Calculated properties

In experiments on CoO (Fm-3m), the formation enthalpy is -237.9 kJ/mol. At the r2SCAN+U level, rock-salt cobalt(II) oxide shows a formation energy of -1.23 eV atom⁻¹.

At the DFT-r2SCAN level, Cs3BaF5 (P-6m2) shows a formation energy of -3.24 eV atom⁻¹.